Computed values

Formula	Symmetry	Case	experimental value	Functional	Result
FePtNi	P3m1, No. 156	-	-	EAM (force field)	polycrystalline shear modulus in the Voigt-Reuss-Hill approximation 47.60 GPa; Young's modulus (Voigt–Reuss–Hill average) 130.6 GPa; C11 272.6 GPa; C12 147.2 GPa; C13 109.1 GPa; C33 261.2 GPa
ordered Sc0.75Ga0.25N	C2/m, No. 12	-	-	DFT-r2SCAN	polycrystalline shear modulus in the Voigt-Reuss-Hill approximation 136.1 GPa; Young's modulus (Voigt–Reuss–Hill average) 336.7 GPa; polycrystalline Poisson's ratio ν (Hill average) 0.237; longitudinal wave velocity of the polycrystalline aggregate 8.965 km s⁻¹; aggregate shear-wave velocity V_S 5.262 km s⁻¹
α-titanium	P63/mmc, No. 194	-	shear modulus = 44.8 GPa (polycrystal, 298 K), Young's modulus = 115.7 GPa (293 K), Poisson's ratio = 0.31 (polycrystal, 298 K, typical value, isotropic), longitudinal speed of sound = 6.3 km/s, transverse speed of sound = 3.12 km/s	GFN1-xTB (tight binding)	polycrystalline shear modulus in the Voigt-Reuss-Hill approximation 55.89 GPa; Young's modulus (Voigt–Reuss–Hill average) 149.4 GPa; energy per atom referenced to the P6/mmm structure -153.8 meV per atom; polycrystalline Poisson's ratio ν (Hill average) 0.337; longitudinal wave velocity of the polycrystalline aggregate 7.230 km s⁻¹; aggregate shear-wave velocity V_S 3.587 km s⁻¹
CdSe	Fm-3m	-	CdSe (P63mc): shear modulus = 15.3 GPa, Young's modulus = 42 GPa	SevenNet-l3i5 (machine-learned potential)	polycrystalline shear modulus in the Voigt-Reuss-Hill approximation 27.13 GPa; Young's modulus (Voigt–Reuss–Hill average) 71.39 GPa; energy relative to wurtzite 143.3 meV per atom
CdHgZn2S4	P1	P1 order with 58% unlike pairs	-	PET-OMat-S (machine-learned potential)	polycrystalline shear modulus in the Voigt-Reuss-Hill approximation 23.65 GPa; Young's modulus (Voigt–Reuss–Hill average) 62.55 GPa; highest Gamma-point phonon wavenumber of the calculated cell 306.2 1/cm; total energy with respect to the Cm configuration with 46% unlike-atom pairs -14.01 meV per atom; polycrystalline Poisson's ratio ν (Hill average) 0.322; longitudinal wave velocity of the polycrystalline aggregate 4.198 km s⁻¹
Ti2GeO6	C2, No. 5	-	-	DFT-PBE	polycrystalline shear modulus in the Voigt-Reuss-Hill approximation 15.23 GPa; Young's modulus (Voigt–Reuss–Hill average) 32.97 GPa; polycrystalline Poisson's ratio ν (Hill average) 0.082; longitudinal wave velocity of the polycrystalline aggregate 3.490 km s⁻¹; aggregate shear-wave velocity V_S 2.355 km s⁻¹
Cd2PCl	P3m1	-	-	PET-OMat-S (machine-learned potential)	polycrystalline shear modulus in the Voigt-Reuss-Hill approximation 10.06 GPa; Young's modulus (Voigt–Reuss–Hill average) 26.57 GPa; C11 63.59 GPa; C12 36.19 GPa; C13 9.00 GPa; C33 24.72 GPa
Ca2BiCl	P3m1, No. 156	-	-	PET-MAD-S 1.6 (machine-learned potential)	polycrystalline shear modulus in the Voigt-Reuss-Hill approximation 4.84 GPa; Young's modulus (Voigt–Reuss–Hill average) 13.65 GPa; C11 36.97 GPa; C12 16.48 GPa; C13 19.60 GPa; C33 44.89 GPa
rock-salt MgSe	Fm-3m	-	-	DFT-PBEsol	polycrystalline shear modulus in the Voigt-Reuss-Hill approximation 44.53 GPa; Young's modulus (Voigt–Reuss–Hill average) 108.9 GPa; C11 127.8 GPa; C12 34.31 GPa; C44 43.11 GPa
AuLiI2	R3m	-	-	PET-OMat-S (machine-learned potential)	polycrystalline shear modulus in the Voigt-Reuss-Hill approximation 6.24 GPa; Young's modulus (Voigt–Reuss–Hill average) 17.06 GPa; C11 35.93 GPa; C12 21.03 GPa; C13 12.96 GPa; C33 29.74 GPa
monoclinic hafnium(IV) oxide	P21/c, No. 14	-	shear modulus = 109.2 GPa (powder, sonic resonance at room temperature), Young's modulus = 240 GPa (monoclinic, 298 K); HfO2 (phase not stated): Poisson's ratio = 0.25 (bulk value)	DFT-PBE	polycrystalline shear modulus in the Voigt-Reuss-Hill approximation 98.80 GPa; Young's modulus (Voigt–Reuss–Hill average) 255.2 GPa; energy per atom referenced to the Pca21 structure -28.11 meV per atom; polycrystalline Poisson's ratio ν (Hill average) 0.292; longitudinal wave velocity of the polycrystalline aggregate 5.801 km s⁻¹
Ti3MoSi3Ge	Pm, No. 6	-	-	PET-MAD-S 1.6 (machine-learned potential)	polycrystalline shear modulus in the Voigt-Reuss-Hill approximation 69.83 GPa; Young's modulus (Voigt–Reuss–Hill average) 177.6 GPa; polycrystalline Poisson's ratio ν (Hill average) 0.272; longitudinal wave velocity of the polycrystalline aggregate 6.404 km s⁻¹; aggregate shear-wave velocity V_S 3.585 km s⁻¹; Debye temperature Θ_D from the average sound velocity 480.2 K
YScAlN3	P3m1, No. 156	-	-	DFT-PBEsol	polycrystalline shear modulus in the Voigt-Reuss-Hill approximation 122.4 GPa; Young's modulus (Voigt–Reuss–Hill average) 305.8 GPa; C11 371.8 GPa; C12 131.5 GPa; C13 97.79 GPa
TiHfSiN	R3m, No. 160	-	-	PET-MAD-S 1.6 (machine-learned potential)	polycrystalline shear modulus in the Voigt-Reuss-Hill approximation 92.37 GPa; Young's modulus (Voigt–Reuss–Hill average) 233.2 GPa; C11 266.6 GPa; C12 84.19 GPa; C13 113.6 GPa; C33 332.4 GPa
cubic perovskite barium zirconium oxide	-	-	shear modulus = 97.2 GPa (polycrystal, 96% dense, 298 K), Young's modulus = 240.5 GPa (polycrystal, 96% dense, 298 K)	DFT-PBE	polycrystalline shear modulus in the Voigt-Reuss-Hill approximation 92.64 GPa; Young's modulus (Voigt–Reuss–Hill average) 230.3 GPa; C11 290.6 GPa; C12 78.85 GPa; C44 84.74 GPa
Y4Se3	R-3m, No. 166	-	-	PET-OMat-S (machine-learned potential)	polycrystalline shear modulus in the Voigt-Reuss-Hill approximation 31.62 GPa; Young's modulus (Voigt–Reuss–Hill average) 81.67 GPa; C11 106.3 GPa; C12 31.39 GPa; C13 53.97 GPa; C33 98.30 GPa
CaHf2Pb2	P4/nmm	-	-	MACE-MPA-0 (machine-learned potential)	polycrystalline shear modulus in the Voigt-Reuss-Hill approximation 14.75 GPa; Young's modulus (Voigt–Reuss–Hill average) 40.90 GPa; C11 61.99 GPa; C12 59.31 GPa; C13 49.43 GPa; C33 108.9 GPa
rock-salt silver monobromide	-	-	shear modulus = 9 GPa (rocksalt), Young's modulus = 24.7 GPa, C11 = 56.1 GPa (300 K), C12 = 33.8 GPa (single crystal, 293 K, ultrasonic), C44 = 7.2 GPa (single crystal, 293 K, ultrasonic), Poisson's ratio = 0.401 (treated as isotropic solid)	PET-OMAD-S (machine-learned potential)	polycrystalline shear modulus in the Voigt-Reuss-Hill approximation 9.37 GPa; Young's modulus (Voigt–Reuss–Hill average) 26.48 GPa; C11 74.31 GPa; C12 38.92 GPa; C44 5.94 GPa; polycrystalline Poisson's ratio ν (Hill average) 0.413
ordered W0.5Mo0.5S2	P-6m2, No. 187	-	-	rev-vdW-DF2	polycrystalline shear modulus in the Voigt-Reuss-Hill approximation 41.91 GPa; Young's modulus (Voigt–Reuss–Hill average) 101.6 GPa; C11 233.6 GPa; C12 54.81 GPa; C13 10.96 GPa
TiPd2Mg	P4/mmm	-	-	MACE-MPA-0 (machine-learned potential)	polycrystalline shear modulus in the Voigt-Reuss-Hill approximation 26.97 GPa; Young's modulus (Voigt–Reuss–Hill average) 73.12 GPa; C11 94.61 GPa; C12 71.32 GPa; C13 83.74 GPa; C33 107.3 GPa
Hf2Zr3In	P-6m2, No. 187	-	-	PET-OMat-S (machine-learned potential)	polycrystalline shear modulus in the Voigt-Reuss-Hill approximation 43.19 GPa; Young's modulus (Voigt–Reuss–Hill average) 112.1 GPa; C11 147.0 GPa; C12 67.55 GPa; C13 56.46 GPa; C33 179.8 GPa
Ca2SbBr	P-6m2	-	-	PET-OMat-S (machine-learned potential)	polycrystalline shear modulus in the Voigt-Reuss-Hill approximation 10.01 GPa; Young's modulus (Voigt–Reuss–Hill average) 26.66 GPa; polycrystalline Poisson's ratio ν (Hill average) 0.332
TaRuRhAl	P4mm, No. 99	-	-	PET-OMat-S (machine-learned potential)	polycrystalline shear modulus in the Voigt-Reuss-Hill approximation 71.56 GPa; Young's modulus (Voigt–Reuss–Hill average) 192.8 GPa; C11 285.0 GPa; C12 148.8 GPa; C13 189.1 GPa; C33 266.2 GPa
Hg4Zn2Se3Te3	Pm, No. 6	-	-	PET-OMat-S (machine-learned potential)	polycrystalline shear modulus in the Voigt-Reuss-Hill approximation 15.18 GPa; Young's modulus (Voigt–Reuss–Hill average) 40.33 GPa